Calculated properties

1. elemental ruthenium, (0001) slab, about 8 Å thick, with Co for the outermost Ru: PBEsol work function 4.77 eV
2. (001)-oriented AuCuIn surface (#63), 9.1 Å film: PBE calculated band gap 0.00 eV
3. (010)-oriented CoFe surface (#74), 4.0 Å film: PBEsol density of states within about 0.2 eV of the Fermi level 0.920 states/eV per atom, spin polarisation near the Fermi level -62.34 %, largest spin moment on one atom 2.729 μB
4. chromic bromide (#148), two-dimensional crystal, 1 layer: HSE06 ionization potential 7.51 eV
5. ordered W$_{0.25}$Mo$_{0.75}$S$_2$ (#25), neutral antisite Mo on the S sublattice (site 3 of 4), 24-atom cell: r2SCAN+rVV10 calculated widest gap near the Fermi level 0.203 eV, calculated gap between filled and empty levels 0.203 eV
6. (100)-oriented Ti$_3$VCN surface (#44), 6.1 Å film: optB88-vdW calculated band gap 0.00 eV
7. tetragonal perovskite barium titanium oxide: PBEsol volume 12.8 Å³/atom [measured: volume 12.86 Å³/atom (diffraction)]
8. ZrWC2 (P-6m2), (11-20) surface, 4.6 Å film: PBEsol surface energy 3.47 J/m2
9. YInN$_2$ (#123): PBE density of states at the Fermi level 0.013 states/eV per atom
10. delafossite PdCoO2 (R-3m): PET-OMAD-S (machine-learned potential) volume 10.1 Å³/atom
11. SnS2 (I-42d), (110) surface, 8.1 Å film: PBE electron affinity 4.88 eV [measured: SnS2 (P-3m1): electron affinity 4.16 eV (single crystal, 300 K, slight surface contamination, possible band bending, XPS and IPES)]
12. hafnium disilicide, (001) slab, about 9 Å thick: r²SCAN density of states within about 0.2 eV of the Fermi level 0.325 states/eV per atom